First-principles data

At the r²SCAN with HSE06 band edges level, Tm on the Er site (Tm_{Er}) in ErMoO4Cl (C2/m, no. 12) (under the most favorable growth conditions for the defect) shows a midgap formation energy of 0.00 eV.

At the r2SCAN level, a neutral vacant B site (Va_{B}) in Ho2RuB6 (Pbam, no. 55) (Wyck. 4h, x/a = 0.11, y/b = 0.97, z/c = 0.5, B-rich chemical potentials) shows a formation enthalpy of 2.77 eV.

At the r²SCAN+rVV10 with HSE06 band edges level, N on the S site (N_{S}) in HfS3 (Cmcm, no. 63) (8g (0.2, 0.91, 0.25)) shows an ε(+/0) − E_v of 0.03 eV, an E_c − ε(+/0) of 1.76 eV, an ε(0/-) − E_v of 1.02 eV and an E_c − ε(0/-) of 0.77 eV.

According to r2SCAN, the C-Zn pair (C_{As}–Zn_{Ga}) in GaAs has a minimum computed energy of the pair at 4.7 Å relative to the pair at its shortest separation (total charge -2) of -0.12 eV.

According to r²SCAN with HSE06 band edges, Li at an interstitial site (Li_{i}) in aragonite-type SrCO3 (under the most favorable growth conditions for the defect) (remark: further charges may be stable) has a charge-state +1 formation energy (E_F at the VB maximum) of -2.81 eV.

At the r²SCAN with HSE06 band edges level, antisite Be on the Zn sublattice (Be_{Zn}) in BeZnSi2P4 (I-4, no. 82) (under the most favorable growth conditions for the defect) shows a charge-state 0 formation energy (E_F at the VB maximum) of 0.00 eV.

At the r2SCAN level, the (210) facet of ordered Ga0.25Al0.75As (P-43m, no. 215) (terminated by Ga (out of GaAl) over half a layer of As, half a layer of Al and 2 As, from the bulk band edges) shows a conduction band minimum below the vacuum level of 3.64 eV.

At the r²SCAN+rVV10 level, a random solid solution of MoxPt1−xS2 (x = 0.95) (R3m, no. 160) shows a mean magnitude of m_s(Mo) inside atomic spheres of 0.06 μ_B.

According to r2SCAN, AgBiS2 (R-3m) has a volume of 22.2 Å³/atom. When AgBiS2 (P-3m1) is measured, the volume is 22.79 Å³/atom (diffraction).

According to r²SCAN with HSE06 band edges, a vacant Ti site (Va_{Ti}) in PbTi3O7 (P2_1/m, no. 11) (at (0.25, 0.25, 0.66), Wyckoff 2e, for the growth condition that minimizes the defect's E_f) (remark: further charges may be stable) has a charge-state +2 formation energy (E_F at the VB maximum) of 4.20 eV, a charge-state 0 formation energy (E_F at the VB maximum) of 5.01 eV, a charge-state -1 formation energy (E_F at the VB maximum) of 5.57 eV, a charge-state -2 formation energy (E_F at the VB maximum) of 6.10 eV, a charge-state -3 formation energy (E_F at the VB maximum) of 7.13 eV and a charge-state -4 formation energy (E_F at the VB maximum) of 7.83 eV.

According to HSE06, the (001) facet of Rb2KScF6 (I4/m, no. 87) (terminated by KScF4 over F, from the bulk band edges) has an ionization potential of 8.53 eV.

According to r2SCAN, Pb2ZrTiO6 (P4mm) has a shortest Ti–O distance of 1.74 Å, a shortest Zr–O distance of 1.97 Å and a shortest Pb–O distance of 2.52 Å.

According to r²SCAN with HSE06 band edges, N on the O site (N_{O}) in BaNbSbO6 (P-31c, no. 163) has a luminescence band width at 300 K for capture of a hole by the defect with charge -1 of 0.64 eV.

At the r2SCAN level, the (110) surface of Li2GeO3 (Cmc21) (ending in LiO over LiGeO, from the bulk band edges) shows an ionization potential of 6.70 eV.

At the HSE06 level, F on the Se site (F_{Se}) in YScSe3 (C2/m, no. 12) (atomic position 4i: 0.25, 0, 0.74) shows an ε(+/0) − E_v of 1.43 eV and an E_c − ε(+/0) of 0.01 eV.

At the r²SCAN+rVV10 with HSE06 band edges level, a vacant Br site (Va_{Br}) in Na3SmBr6 (R-3, no. 148) shows an unpaired electron count at charge +1 of 0.00, an unpaired electron count at charge 0 of 1 and an unpaired electron count at charge -1 of 0.00.

According to r²SCAN+rVV10, the (40-1) surface of Nb2Te3 (C2/m) (ending in Te over Te, Nb, Te and Nb) has a vacuum work function of 5.01 eV.

According to HSE06, Y on Ti's site next to interstitial H in anatase TiO2 (I41/amd) (remark: shallow levels aren't counted) has a highest stable q of 1 e and a min. stable charge state of 0 e.

At the r2SCAN level, interstitial He (He_{i}) diffusion in polar orthorhombic HfO2 (net charge 0) (remark: this method missed its lab check) shows a diffusion barrier along [0 0 1] of 1.42 eV.

At the r²SCAN+rVV10 level, the (100) surface of Ba6Hf5S16 (I4/mmm) (ending in Ba6Hf5S16 over Ba6Hf5S16) shows a surface energy of 0.68 J/m^2.

At the r2SCAN level, the (10-10) surface of WCoP2 (P63/mmc) (ending in P over WCo) shows a shift of the outer P atoms toward the vacuum, relative to the slab midplane of 0.03 Å.

According to r²SCAN+rVV10 with HSE06 band edges, interstitial H in MgZnSe2 (Cm) has an ε(+/-) − E_v of 1.63 eV and an E_c − ε(+/-) of 1.37 eV.

According to r²SCAN+U, beta-VO(SO4) (Pnma) has an E_above_hull of 0.0 meV per atom and a density of 3.29 g/cm³. When VO(SO4) (α, P4/n) is measured, the density is 3.36 g/cm³ (powder, X-ray density).

At the r²SCAN with HSE06 band edges level, Li on the Be site (Li_{Be}) in BeCN2 (I-42d, no. 122) (in equilibrium with the host's decomposition products) (remark: further charges may be stable) shows a charge-state +2 formation energy (E_F at the VB maximum) of 2.03 eV, a charge-state +1 formation energy (E_F at the VB maximum) of 2.82 eV, a charge-state 0 formation energy (E_F at the VB maximum) of 1.84 eV and a charge-state -1 formation energy (E_F at the VB maximum) of 3.18 eV.